formula	space group	system	theory	remark	result	lab value
CdMg2S2Se	Cm	-	r2SCAN meta-GGA	-	average volume per atom 24.6 Å³ per atom	-
rhombohedral Ag₆NiF₈	R3̄	-	DFT-LDA	-	density of states within about 0.4 eV of the Fermi energy 0.354 states/eV per atom; spin polarisation of the electronic states near the Fermi level -54.15 %; largest on-site spin moment 1.647 μ_B	-
NbGeAs	P4/nmm	neutral Ge interstitial, 24-atom cell, from the pure elements	r2SCAN meta-GGA	-	ΔE_f 5.76 eV	-
orthorhombic Cs₂PtCl₂Br₂	Pmm2	substitutional selenium impurity at the bromine site, 1 in every 8 substituted	HSE03	doubtful	theoretical widest band gap in the vicinity of the Fermi level 1.244 eV	-
trigonal NbWCo₄	P3̄m1	substitutional zirconium impurity at the niobium site, 1 in every 6 substituted	r2SCAN meta-GGA	-	substitution energy E_sub -0.14 eV	-
orthorhombic BeZnTe₂	Pmn2₁	-	GGA-PBEsol	-	unit-cell parameter a 4.123 Å; cell length b 8.273 Å; c lattice constant 5.835 Å; D_calc 5.500 g cm⁻³; average distance from each atom to its closest neighbor 2.474 Å; mean Be–neighbor distance (4 nearest neighbors) 2.452 Å	-
tetragonal LaPdCuSn₂(1 0 0) surface	P4/nmm	4.5 Å slab	r2SCAN+rVV10	-	surface energy 1.19 J m-2	-
rhombohedral ScHf₂Fe₉	R3̄m	-	r2SCAN+rVV10	-	density of states within about 0.4 eV of the Fermi energy 0.533 states/eV per atom; spin polarisation of the electronic states near the Fermi level -27.44 %; largest on-site spin moment 2.670 μ_B	-
trigonal Cs₂PbF₆(112̄0) surface	P3̄m1	9.6 Å slab	HSE06 hybrid DFT	-	theoretical minimum direct band gap 5.608 eV	-
Sr3MgP	Pm-3m	neutral Sr vacancy, 40-atom cell, from the pure elements	PET-OMat-S (machine-learned potential)	-	ΔE_f 1.75 eV	-
monoclinic Cd₅HgS₃TeSe₂	Cm	-	r2SCAN meta-GGA	-	heat of formation -0.63 eV per atom	-
ε-Ti2N	P42/mnm	Ta substituting for Ti, 1 in 16	vdW-DF3-opt1	-	density of states within about 0.4 eV of the Fermi energy 0.504 states/eV per atom	-
monoclinic K₂ThSnSe₄	P2/m	neutral thorium on the potassium site (site 2 of 2), 32-atom simulation cell	HSE06 hybrid DFT	doubtful	total spin magnetic moment of the cell 1 μ_B; largest on-site spin moment 0.266 μ_B	-
tetragonal La₉Ru₄In₅	I4/mmm	neutral vacant indium site (8-fold site), 36-atom supercell, elemental reference states	HSE06 hybrid DFT	doubtful: it includes the strain energy of another functional's geometry	ΔE_f 2.27 eV	-
monoclinic HfVO₄(0 0 1) surface	P2₁/c	14.6 Å slab	PBEsol+DMFT	-	largest lasting magnetic moment of any d shell in the paramagnetic regime 1.954 μ_B; maximum instantaneous local moment of a d shell 2.187 μ_B	-
tetragonal SrTiO₃	-	substitutional tungsten impurity at the strontium site, 1 in every 8 substituted	r2SCAN meta-GGA	-	theoretical widest band gap in the vicinity of the Fermi level 1.945 eV; theoretical energy gap between occupied and unoccupied states 0.000 eV	undoped SrTiO3 (perovskite, I4/mcm): band gap = 3.26 eV (single crystal, 3 K, optical absorption)